First-principles data

At the GGA-PBEsol level, Ni<sub>2</sub>InBi in Pmn2<sub>1</sub> (+1.2% [010] uniaxial strain) shows an average volume per atom of 17.0 A^3/atom.

At the PET-MAD-S 1.6 (machine-learned potential) level, Ni<sub>6</sub>MgAlC<sub>2</sub> in P4/mmm (pressurized to 15 GPa) shows an average volume per atom of 9.9 A^3/atom.

According to GGA-PBEsol, CdZnTiSe<sub>4</sub> in I-4 has an average volume per atom of 25.2 A^3/atom.

According to GGA-PBE, Ta<sub>5</sub>NbN<sub>3</sub> in Cm (+2% (001) biaxial strain) has an average volume per atom of 13.8 A^3/atom.

At the vdW-DF-cx level, MnAu<sub>2</sub> in I4/mmm (+2.4% (001) biaxial strain) shows an average volume per atom of 16.5 A^3/atom.

At the GGA-PBE level, ordered CGe<sub>2.5</sub>Si<sub>2.5</sub> in Pm shows an average volume per atom of 18.2 A^3/atom.

At the PBE+D3(BJ) level, Zn<sub>3</sub>Bi<sub>2</sub>S<sub>2</sub>Cl<sub>8</sub> in C2/m shows an average volume per atom of 23.6 A^3/atom.

According to GGA-PBEsol, B1 AlN (-1% (001) biaxial strain) has an average volume per atom of 8.2 A^3/atom. Experimentally, unstrained AlN (P63mc) has a volume of 10.43 Å³/atom (diffraction).